Formula, Symmetry, Theory, Remark, Energy of formation [eV/atom], observed
zircon dysprosium vanadate, -, PBE, -, -3.05, -
LiMnPO4, Pnma, HSE06, -, -2.40, -
δ-yttrium dihydride, Fm-3m, PBEsol, -, -0.79, formation enthalpy -225 kJ/mol
UN, Fm-3m, r²SCAN, -, -1.55, formation enthalpy -69.5 kcal/mol (298 K)
Re2O7, P212121, optB86b-vdW, -, -1.63, formation enthalpy -1241 kJ/mol
tetragonal trimanganese tetraoxide (Mn3O4), I41/amd, PBE, -, -1.61, "formation enthalpy -1386 kJ/mol (powder, 298.15 K, solid-state cell emf)"
half-Heusler LuPtBi, F-43m, PBE+D3, -, -0.95, -
magnetoplumbite-type strontium ferrite, -, PBE+D3, D3 may have made this false, -1.41, -